Simulation summary

Formula; Symmetry; lab value; Method; Remark; Result
Ag₃Ni₂F₇; #139; -; r²SCAN+U; -; net magnetization 0.00 μB/atom
RbC₃O₃; #12; volume = 13.95 Å³/atom (223 K, diffraction); r²SCAN; -; atomic volume 14.0 Å³ per atom
TlAtO₃; #160; -; r²SCAN; -; "conduction-band density-of-states effective mass 0.66 mₑ; 300 K effective density of conduction-band states N_C 1.3e+19 cm^-3; spacing of the two lowest CBs 0.00 eV; valence-band hole effective mass 0.42 mₑ; hole DOS mass m_dh 0.41 mₑ; effective density of states in the valence band at 300 K 6.5e+18 cm^-3"
Ba₂PtAl₂; #166; -; r²SCAN; elastically unstable; mass per unit volume 5.22 g cm⁻³
Zr₂VMn₃; #166; -; r²SCAN; -; "450 nm reflectance 55 %; 550 nm reflectance 53 %; 633 nm reflectance 53 %; 650 nm reflectance 53 %"
Ag₂IrO₄; #12; -; r²SCAN; -; "intraband plasma frequency 1.92 eV; Fermi velocity v_F (rms) 2.00 ×10⁵ m/s; electrical resistivity times electron MFP 30.6 ×10⁻¹⁶ Ω m²; lowest plasma frequency ω_p 1.38 eV; largest intraband plasma frequency 2.39 eV; ρλ product along the best axis 22.3 ×10⁻¹⁶ Ω m²"
LiNiSi₄O₁₀; #13; -; r²SCAN+U; -; "nearest-neighbour bond length d(Si–O) 1.61 angstrom; nearest-neighbour bond length d(Ni–O) 1.83 angstrom; nearest-neighbour bond length d(Li–O) 1.91 angstrom"
Sr2NiPt4Sb3; P-4m2; -; r²SCAN; -; "mean atoms-in-molecules (AIM) charge on Sr 1.44 e; mean atoms-in-molecules (AIM) charge on Ni 0.21 e; mean atoms-in-molecules (AIM) charge on Pt -1.04 e; mean atoms-in-molecules (AIM) charge on Sb 0.36 e"
NiCu₃; #166; -; r²SCAN; -; D(E_F) 0.47 per eV per atom
BaY₂Si₂O₇F₂; #2; -; r²SCAN shifted to the HSE06 gap; -; "refractive index in the long-wavelength limit 1.70; electronic dielectric constant 2.90; n(589 nm) 1.72; optical birefringence (λ → ∞) 0.017; birefringence Δn at 589 nm 0.018; Abbe number 67"
ScPdPtSn; #216; -; r²SCAN; -; "C11 164 GPa; C12 143 GPa; C44 61.6 GPa"
SrBi3; Immm; -; r²SCAN+rVV10; -; "optical absorption per unit volume of a small spherical particle in water between 400 and 700 nm 15 μm²/μm³; optical absorption per unit volume of a small spherical particle in water between 700 and 1350 nm 3.6 μm²/μm³"